First-principles data

[B3LYP] cubic BaO3Zr in #221: rigidity modulus μ of the isotropic aggregate = 96.8 GPa, E (polycrystalline average) = 241 GPa, isotropic Poisson's ratio = 0.243, elastic stiffness constant C11 = 298 GPa, elastic stiffness constant C12 = 85.1 GPa, elastic stiffness constant C13 = 85.1 GPa; vs expt.: shear modulus = 97.2 GPa (polycrystal, 96% dense, 298 K), Young's modulus = 240.5 GPa (polycrystal, 96% dense, 298 K), Poisson's ratio = 0.31
[r²SCAN+rVV10, corrected for spin-orbit coupling] A15 Nb3Pb in Pm-3n: E_f = 0.00 eV/atom; vs expt.: formation enthalpy = -41.6 kJ/mol (high-temperature direct synthesis calorimetry)
[AM05] GaCl3 in C2/m (remark: it relaxed far from the starting structure): cell volume per atom = 68.9 Å^3/atom; vs expt.: volume = 29.31 Å³/atom (diffraction)
[BEEF-vdW] rock-salt CrN in Fm-3m (remark: in the listed cell's axes, as a mean over any domains of the calculated Pmmn structure): elastic stiffness constant C11 = 519 GPa, elastic stiffness constant C12 = 90.9 GPa, elastic stiffness constant C13 = 90.9 GPa, elastic stiffness constant C33 = 519 GPa, elastic stiffness constant C44 = 128 GPa, elastic stiffness constant C66 = 128 GPa; vs expt.: CrN (Fm-3m): C11 = 540 GPa (film, X-ray diffraction strain analysis of a polycrystalline coating)
[DFT (PBE)] hcp Co in #194: rigidity modulus μ of the isotropic aggregate = 105 GPa, E (polycrystalline average) = 270 GPa, isotropic Poisson's ratio = 0.290, elastic stiffness constant C11 = 362 GPa, elastic stiffness constant C12 = 171 GPa, elastic stiffness constant C13 = 114 GPa; vs expt.: shear modulus = 76 GPa (ε, hexagonal), Young's modulus = 210 GPa (298 K), Poisson's ratio = 0.32 (single crystal, Voigt-Reuss average of measured single-crystal constants), C11 = 307.1 GPa (hcp, single crystal, 298 K, adiabatic), C12 = 165 GPa (hcp), C13 = 103 GPa (hcp)
[hybrid DFT (HSE06)] δ-S3Y2: cell volume per atom = 23.8 Å^3/atom; vs expt.: volume = 23.57 Å³/atom (293 K, diffraction)
[hybrid DFT (HSE06)] wolframite-type MgWO4 in P2/c: electronic dielectric constant = 3.89
[r²SCANh] Yb in #225: Debye temperature TD = 123 K; vs expt.: Yb (phase not stated): Debye temperature = 120 K (low-temperature limit, approximate)
[optB86b-vdW] EuO4V in #141: theoretical electronic band gap = 0.00 eV
[r²SCAN+D3] fcc Rh: a-axis lattice constant = 3.784 Å; vs expt.: a = 3.8 Å (cubic close packed, electrolytically deposited)
[DFT (r2SCAN)] rutile O2Ru (remark: without LO-TO splitting): top zone-centre optical mode = 709 cm⁻¹; vs expt.: highest zone-centre phonon = 716 cm⁻¹ (rutile, single crystal, B2g, highest of Raman-active modes only, Raman scattering)
[r²SCAN0] AlB2-type B2Sc: a-axis lattice constant = 3.137 Å, cell length c = 3.513 Å; vs expt.: a = 3.148 Å (AlB2 type, X-ray powder diffraction)
[revPBE+D3] AlB2-type B2Y in #191: E_f = -0.68 eV/atom
[revPBE] Ba3Gd2P4S16 in #60: a-axis lattice constant = 19.825 Å, b = 10.633 Å, cell length c = 13.068 Å; vs expt.: a = 19.127, b = 10.28, c = 12.648 Å (293 K, diffraction, on the paper's own axes)
[HSE06, corrected for spin-orbit coupling] zincospiroffite (O8Te3Zn2): theoretical smallest direct band-gap energy Eg,dir = 4.80 eV
[DFT (PBEsol)] Al2CuO4 spinel: net spin moment = 0.14 μ_B/atom